First-principles data

Measurements on unstrained CuInS2 (I-42d) find a highest zone-centre phonon of 328 cm⁻¹ (infrared spectroscopy). Within DFT (LDA), CuAu-ordered copper indium disulfide (+1% (001) biaxial strain, out-of-plane dimension fixed) (remark: without LO-TO splitting) is found to have a maximum zone-center phonon frequency (no LO-TO splitting) of 308 cm⁻¹. YLu5Ru4In2 [I4/mmm] was studied in DFT-PBEsol, where its V/N equals 20.1 Å³ per atom.